Simulation summary

| formula | space group | system | observed | theory | result |
|---|---|---|---|---|---|
| B2 C1 Ti1 V1 | R-3m, #166 | - | - | r²SCAN | computed band gap 0.00 eV |
| NaTl23Cu7MoBr48 | P-1 | - | - | r²SCAN+U+rVV10 | formation energy -0.76 eV per atom |
| O4 Pt1 Zn2 | Cm, #8 | - | - | derived from HSE06, and from the study of doping limits (r²SCAN, against HSE06's band edges) | span between the two doping limits 0.72 eV |
| BaPb9W10O40 | I-4 | - | - | r²SCAN | formation energy -2.16 eV per atom |
| C2 Mo1 N2 Ta1 Zr4 | Pmma, #51 | (001) face | - | r²SCAN | work function 2.40 eV |
| CoGa2S4 | I-4 | - | - | HSE | computed least direct gap 3.25 eV; computed band gap with spin-orbit coupling 3.09 eV |
| Mg1 Te1 | P4/nmm, #129 | - | Mg1 Te1 (F-43m): band gap = 3.6 eV | HSE | computed band gap 2.58 eV |
| orthorhombic LaGaO3 | - | - | - | r²SCAN+U | magnetic moment 0.00 μB per atom |